Calculated properties

With DFT-PBE, we obtain for Ni5S8 (C2/m) (-1% biaxial strain in the (001) plane) a density of states within about 0.4 eV of the Fermi level of 0.577 states/eV per atom, an energy relative to the unstrained cell of 1.399 meV/atom and a mean in-plane stress, positive in tension of -1.282 GPa.
With DFT (LDA), we obtain for B3N2As (P-6m2) an energy of formation of 0.36 eV/atom.
With PBE+D3(BJ), we obtain for In2Ga2SSe3 (P3m1) (-1% biaxial strain in the (0001) plane) a volume of 25.6 Å³/atom.
Calculations on Ga2O3 (gallium(III) oxide) (R3m) (on the lattice of Al2O3) with GW (G₀W₀@PBE) yield a theoretical band gap of 5.02 eV. When unstrained Ga2O3 (β) is measured, the band gap is 4.6 eV (bulk sample, REELS).
Calculations on fct CoPt with DFT-r2SCAN yield a net moment of 1.21 μB/atom. As measured, it has a net moment of 1.2 μB/atom.
With DFT-PBE, we obtain for ordered Ge2.5Si0.5N4 (R-3m) (-3% biaxial strain in the (0001) plane) a volume of 9.4 Å³/atom.
Calculations on IrTe2 (P-3m1) (+1% biaxial strain in the (0001) plane) with PBE+D3(BJ) yield a strain normal to the (0001) plane of -0.999 %.
Calculations on Al4P3As (Amm2) with DFT-r2SCAN yield an energy of formation of -0.71 eV/atom.
With DFT-PBEsol, we obtain for ordered Ge0.5Si0.5O2 (C2221) (+2% biaxial strain in the (001) plane) an energy relative to the unstrained cell of 1.636 meV/atom and a mean in-plane stress, positive in tension of 1.010 GPa.
With PBE+D3(BJ), we obtain for W2Re2S4TeSe3 (Pm) (at 1 GPa) a longest distance from Re to its first shell of neighbours of 2.946 Å and a change in volume of -1.829 %.
Calculations on TiNb3CN3 (P4/mmm) with DFT-r2SCAN (remark: doubtful: the k-mesh, or the interpolation on it, may be too coarse) yield a density of states within about 0.2 eV of the Fermi level of 0.487 states/eV per atom.
Calculations on CaCu5-type SrCu5 (P6/mmm) (-3% biaxial strain in the (0001) plane) with DFT-r2SCAN yield a lowest optical phonon at the zone centre (negative if imaginary) of 81.21 cm⁻¹.
Calculations on InGa2AlS6 (R3) with SevenNet-0 (machine-learned potential) yield an elastic constant C44 of 15.17 GPa, a Poisson's ratio (Hill average) of 0.382, a longitudinal speed of sound in a polycrystal of 4.936 km/s, a transverse speed of sound in a polycrystal of 2.157 km/s and an elastic Debye temperature of 270.0 K.
With PET-OMat-S (machine-learned potential), we obtain for a free-standing 2D crystal of InSbSeTe2 (-1% biaxial strain in its plane) an energy relative to the unstrained cell of 1.551 meV/atom and a mean in-plane stress, positive in tension of -0.825 N/m.
Calculations on Ba2OBr2 (Cmmm) with SevenNet-0 (machine-learned potential) yield a shear modulus (Hill average) of 12.38 GPa, a Young's modulus (Hill average) of 32.74 GPa, a Poisson's ratio (Hill average) of 0.322, a longitudinal speed of sound in a polycrystal of 3.166 km/s, a transverse speed of sound in a polycrystal of 1.622 km/s and an elastic Debye temperature of 170.8 K.
Calculations on NaWOH3 (P-1) with DFT-PBE yield a volume of 11.0 Å³/atom.
With DFT-PBE, we obtain for YbMg2SbBi (P3m1) (-2.25% uniaxial strain along [0001], other dimensions held) (remark: doubtful) a longest distance from Mg to its first shell of neighbours of 3.355 Å.
Calculations on TiNb2MoN4 (P3m1) (-1% biaxial strain in the (11-20) plane) with DFT-r2SCAN yield a strain normal to the (11-20) plane of 0.734 %.
Calculations on LaCu2 (P6/mmm) (at 6 GPa) with DFT-PBEsol yield a lattice constant a of 4.215 Å, a lattice constant c of 3.578 Å, a density of 8.024 g/cm³, a mean distance to the nearest neighbour of 2.629 Å, a shortest distance from Cu to its first shell of neighbours of 2.433 Å and a longest distance from Cu to its first shell of neighbours of 2.433 Å. Measurements on LaCu2 (AlB2 type, P6/mmm) at ambient pressure find a = 4.346, c = 3.807 Å (X-ray powder diffraction).
With DFT-HSE06, we obtain for α-lead monoxide (-1.5% biaxial strain in the (001) plane) a theoretical band gap of 1.88 eV. When PbO (P4/nmm) is measured, the band gap is 1.94 eV (an indirect gap, at 300 K, by optical absorption, on a single crystal).
Calculations on anti-CdI2-type dititanium oxide (+1.5% biaxial strain in the (0001) plane) with DFT-PBEsol yield a density of states within about 0.2 eV of the Fermi level of 0.365 states/eV per atom, an energy relative to the unstrained cell of 5.699 meV/atom and a mean in-plane stress, positive in tension of 5.104 GPa.
Calculations on AuI (gold monoiodide) (P63mc) with DFT-PBE yield a volume of 35.3 Å³/atom. When AuI (P42/ncm) is measured, the volume is 32.48 Å³/atom (diffraction).
Calculations on Ca6ZnCoTi2O12 (R32) with SevenNet-l3i5 (machine-learned potential) yield a shear modulus (Hill average) of 45.87 GPa, a Young's modulus (Hill average) of 120.8 GPa, an elastic constant C11 of 170.3 GPa, an elastic constant C12 of 93.74 GPa, an elastic constant C13 of 55.27 GPa and an elastic constant C33 of 242.8 GPa.
With DFT-PBEsol, we obtain for TiO2 (P3121) (+2% biaxial strain in the (0001) plane) an energy relative to the unstrained cell of 3.065 meV/atom and a mean in-plane stress, positive in tension of 1.375 GPa.
Calculations on TiSiC2 (P63mc) with DFT-r2SCAN yield a theoretical band gap of 1.28 eV.
Calculations on MgGePAs (R3m) with DFT-PBE yield a volume of 24.5 Å³/atom.
With DFT-PBEsol, we obtain for PbSnTe2 (R-3m) a volume of 32.1 Å³/atom.
With WC, we obtain for Y2RhZn (P4/mmm) (+3% biaxial strain in the (001) plane) a volume of 21.0 Å³/atom.
With HSEsol, we obtain for NaAg3Li4S4 (P-43m) (+2% biaxial strain in the (001) plane, other dimensions held) a theoretical smallest direct gap of 1.916 eV.
Calculations on PbCdS2 (P4/mmm) (at 1.5 GPa) with DFT-r2SCAN yield a density of states within about 0.2 eV of the Fermi level of 0.099 states/eV per atom.
Calculations on Nb2CN (Pm) (-3% biaxial strain in the (100) plane) with CHGNet 0.3.0 (machine-learned potential) yield an energy relative to the unstrained cell of 13.86 meV/atom and a mean in-plane stress, positive in tension of -7.105 GPa.
With SevenNet-l3i5 (machine-learned potential), we obtain for HfNbNO3 (P21) (-1% biaxial strain in the (001) plane) a volume of 11.4 Å³/atom.